{"formula": "RbB2F7", "sg": "C2", "xc": "HSE", "theoretical smallest direct gap [eV]": 10.36}
{"formula": "Mg8H15F", "sg": "Cm, monoclinic", "xc": "HSE", "theoretical smallest direct gap [eV]": 5.75, "D_calc [g/cm^3]": 1.02, "energy relative to competing phases [meV/atom]": 49}
{"formula": "SnKSeCl", "sg": "Pmn21, orthorhombic", "xc": "HSE", "theoretical smallest direct gap [eV]": 1.36, "bandgap calculated with spin–orbit coupling (SOC) [eV]": 1.31}
{"formula": "Hg2As3Br", "sg": "C2/c, monoclinic", "xc": "HSE", "theoretical smallest direct gap [eV]": 1.82}
{"formula": "MnBa2S3", "sg": "Pnma, orthorhombic", "xc": "HSE", "theoretical smallest direct gap [eV]": 2.78}
{"formula": "BiTlBa", "sg": "P3m1, trigonal", "xc": "HSE", "theoretical smallest direct gap [eV]": 1.04}
{"formula": "BiAgTe2", "sg": "R-3m, rhombohedral", "xc": "HSE", "theoretical smallest direct gap [eV]": 1.39, "measured": "BiAgTe2 (rocksalt (B1), Fm-3m): band gap = 0.3 eV"}
{"formula": "NaTi2N3", "sg": "Imm2", "xc": "GGA-PBEsol", "theoretical smallest direct gap [eV]": 1.02}
{"formula": "K2CuNbS4", "sg": "Fddd", "xc": "HSE", "theoretical smallest direct gap [eV]": 3.21}
{"formula": "CuKO2", "sg": "Cmcm, orthorhombic", "xc": "HSE", "theoretical smallest direct gap [eV]": 3.40, "D_calc [g/cm^3]": 3.18, "energy relative to competing phases [meV/atom]": -53}
{"formula": "SnS2", "sg": "P-31c, trigonal", "xc": "HSE", "theoretical smallest direct gap [eV]": 2.43, "measured": "SnS2 (CdI2 type (C6), P-3m1): smallest direct gap = 2.88 eV (direct transition, optical absorption)"}
{"formula": "TiRb2F6", "sg": "P-3m1, trigonal", "xc": "HSE", "theoretical smallest direct gap [eV]": 7.22}
{"formula": "Pb2Cs3F7", "sg": "Pnma, orthorhombic", "xc": "HSE", "theoretical smallest direct gap [eV]": 5.04}
{"formula": "InMg2RbCl6", "sg": "Fm-3m, cubic", "xc": "HSE06+D3", "theoretical smallest direct gap [eV]": 4.81, "D_calc [g/cm^3]": 3.17, "energy relative to competing phases [meV/atom]": 10}
{"formula": "Na2B2O5H2", "sg": "P2/c, monoclinic", "xc": "HSE", "theoretical smallest direct gap [eV]": 6.39, "D_calc [g/cm^3]": 2.27, "energy relative to competing phases [meV/atom]": 45}
{"formula": "CoBaTlF6", "sg": "F-43m, cubic", "xc": "r2SCAN+U", "theoretical smallest direct gap [eV]": 2.83}
{"formula": "RbBaAs", "sg": "P63/mmc", "xc": "HSE06+D3", "theoretical smallest direct gap [eV]": 1.42, "D_calc [g/cm^3]": 5.11, "energy relative to competing phases [meV/atom]": -69}
{"formula": "MgSb2I2", "sg": "R-3m, rhombohedral", "xc": "HSE", "theoretical smallest direct gap [eV]": 2.03}
{"formula": "SbO2H", "sg": "P21, monoclinic", "xc": "HSE", "theoretical smallest direct gap [eV]": 4.51}
{"formula": "Mg3BaS4", "sg": "Pm, monoclinic", "xc": "r²SCAN", "theoretical smallest direct gap [eV]": 3.25}
{"formula": "Cs2Ca(TeO3)2", "sg": "R-3m", "xc": "r2SCAN+rVV10", "theoretical smallest direct gap [eV]": 4.22}
{"formula": "Cs2SrBr4", "sg": "I4/mmm", "xc": "HSE", "theoretical smallest direct gap [eV]": 5.51}
{"formula": "RbHSO4", "sg": "P1, triclinic", "xc": "HSE", "theoretical smallest direct gap [eV]": 7.12, "D_calc [g/cm^3]": 2.74, "energy relative to competing phases [meV/atom]": 10, "measured": "RbHSO4 (rhombic): density = 2.892 g/cm³ (289 K)"}
{"formula": "Y3CuO6", "sg": "P-1", "xc": "r2SCANh", "theoretical smallest direct gap [eV]": 2.22, "D_calc [g/cm^3]": 5.54}
{"formula": "AlZnKAs2", "sg": "P3m1, trigonal", "xc": "r²SCAN", "theoretical smallest direct gap [eV]": 0.57}
{"formula": "TiThO4", "sg": "P21/c, monoclinic", "xc": "HSE", "theoretical smallest direct gap [eV]": 4.75}
{"formula": "Te3SeO8", "sg": "P21", "xc": "r2SCAN+rVV10", "theoretical smallest direct gap [eV]": 3.55}
{"formula": "LiPb2Br5", "sg": "C2/c", "xc": "r2SCAN+rVV10", "theoretical smallest direct gap [eV]": 3.49}
{"formula": "LaBa3P3", "sg": "R3c, rhombohedral", "xc": "HSE", "theoretical smallest direct gap [eV]": 1.54}
{"formula": "baddeleyite-type NbON", "sg": "P21/c, monoclinic", "xc": "HSE", "theoretical smallest direct gap [eV]": 2.86, "measured": "NbON (P21/c): band gap = 2.1 eV (film)"}
{"formula": "ScAgSe2", "sg": "R-3m, rhombohedral", "xc": "HSE", "theoretical smallest direct gap [eV]": 2.50}
{"formula": "PbRb2O3", "sg": "Cmc21, orthorhombic", "xc": "HSE", "theoretical smallest direct gap [eV]": 2.77, "D_calc [g/cm^3]": 5.74, "energy relative to competing phases [meV/atom]": -42, "measured": "PbRb2O3 (Pnma): density = 5.84 g/cm³ (single crystal, X-ray density, X-ray diffraction)"}